DFT results

We ran HSE12s on rhombohedral CuGePTe (R3m) and found that its density of electronic states g(E) within roughly 0.2 eV on either side of the Fermi level is 0.217 states/eV per atom and its average electron speed at the Fermi level is 4.397 10⁵ m/s.
When cubic Ca-Ga compound CaGa3 (Pm-3m) is calculated with GGA-PBEsol, the calculated band-gap energy is 0.00 eV.
When tetragonal Mg-Co-Pt-Cu compound Mg2CoPtCu4 (I4/mmm) is calculated with SevenNet-l3i5 (machine-learned potential) (remark: not the ground state), the E_f is -0.14 eV per atom.
We ran r²SCAN on Bi2TaNbO8 (C2) and found that its static dielectric constant κ is 59.1.
When LiCdP (R-3m) is calculated with r²SCAN, the E_f is -0.53 eV per atom.
We ran r²SCAN on rhombohedral CuInS2 (copper indium sulfide) (R3m) and found that its atomic volume is 21.2 A^3/atom. In experiments on CuInS2 (I-42d), the volume is 21.22 Å³/atom (diffraction).
When Ti5Co (P4/mmm) is calculated with r²SCAN (remark: without LO-TO splitting), the highest Γ-point phonon frequency is 297 cm-1.
When rhombohedral PtZrF6 (platinum zirconium fluoride) (R-3) is calculated with r²SCAN (remark: doubtful: the cell's symmetry or starting geometry may have kept it from a lower structure), the atomic volume is 18.5 A^3/atom.